CIN in R3m was studied in LDA, where its average volume per atom equals 22.7 A^3/atom.

Within TM, CrGa2O8Te in Cmmm (ε_biax = +1.2% in the (001) plane) is found to have a total magnetic moment per atom of 0.17 μ_B/atom.

AlCo4Mn3 in Fmmm was studied in PET-OMat-S (machine-learned potential), where its average volume per atom equals 11.5 A^3/atom.

Within MACE-MPA-0 (machine-learned potential), AgAl2Cu2Ni3 in Pmmm (with the lattice vectors of Pt3AgCu2Al2) is found to have a compression modulus of 67 GPa.

CSi2Sn9 in P3m1 (ε_[1-100] = -0.8%, uniaxial) was studied in r2SCAN, where its calculated energy band gap equals 0.00 eV.

Within PBEsol, ordered PbS0.25Te0.75 in P4/mmm (ε_[001] = +1%, uniaxial) is found to have an energy relative to the unstrained structure of 1.204 meV atom⁻¹ and a uniaxial stress σ (positive in tension) of 1.217 GPa.

AsSSc3Se in Imm2 ((001) biaxial strain, ε∥ = -1.5%, ε⊥ = 0) was studied in SevenNet-0 (machine-learned potential), where its energy relative to the unstrained structure equals 5.236 meV atom⁻¹ and its direction-averaged in-plane stress σip (positive for tension) equals -2.944 GPa.

Co6Ge6Ti in P6/mmm (ε_[11-20] = -2%, uniaxial) was studied in r2SCAN, where its mean transverse normal strain equals 0.439 %.

Within LDA, C10H8N2S2 in P2_1/c (P = 1.5 GPa) is found to have a calculated energy band gap of 2.58 eV.

Within MACE-MPA-0 (machine-learned potential), ordered Ge0.875Sn0.125 in P-43m is found to have an average volume per atom of 24.7 A^3/atom.

H4Pb in C2/c (P = 2 GPa) was studied in GW (G0W0@HSE06), where its calculated lowest direct bandgap equals 6.094 eV.

moganite (O2Si) (ε_[100] = -1.5%, uniaxial) was studied in SevenNet-0 (machine-learned potential), where its average volume per atom equals 13.7 A^3/atom. As measured, unstrained O2Si (C2/c) has a volume of 12.67 Å³/atom (298 K, diffraction).

Within HSE12s, CdMnNi2 in I4/mmm is found to have a calculated energy band gap of 0.00 eV.

Al3Nb2Ni in R-3m was studied in r2SCAN, where its formation energy per atom equals -0.57 eV/atom.

Al6AsGa2N4Sb3 in Cm (ε_[010] = +3%, uniaxial) was studied in PET-OMAD-S (machine-learned potential), where its average volume per atom equals 18.3 A^3/atom.

Within DD-PBE0, C2Cl4N3P in Cmcm (P = 4 GPa) is found to have a calculated energy band gap of 5.67 eV.